First-principles data

[r2SCAN meta-GGA] Ca3AuAl3Ge2 (space group P-62m): volume = 20.6 Å³ per atom
[r2SCAN+rVV10] CuSbS₃ (space group No. 148): volume = 20.7 Å³ per atom
[r2SCAN+rVV10] Cs3Sb2Br9 (space group P-3m1): volume = 36.6 Å³ per atom [expt.: volume 37.80 Å³/atom (diffraction)]
[r2SCAN+rVV10] Cs₂EuBr₄ (space group No. 139): volume = 43.5 Å³ per atom
[r2SCAN meta-GGA] Sr₆PdAu (space group No. 148): volume = 44.8 Å³ per atom
[r2SCAN meta-GGA] ScHfCo4 (space group F-43m): volume = 13.6 Å³ per atom
[r2SCAN meta-GGA] Sc5Mg2Pd2Pt (space group P4/mbm): volume = 20.9 Å³ per atom
[r2SCAN meta-GGA] Ba₈Mn₃N₈ (space group No. 12): volume = 22.6 Å³ per atom
[r2SCAN+U] Sr₂ScMoO₆ (space group No. 2): volume = 12.9 Å³ per atom
[r2SCAN+rVV10] MgSbSe₂Br (space group No. 12): volume = 25.9 Å³ per atom
[r2SCAN+U] PuTaO₆ (space group No. 12): volume = 14.6 Å³ per atom
[r2SCAN meta-GGA] W₂Fe₃Ir₄ (space group No. 12): volume = 13.9 Å³ per atom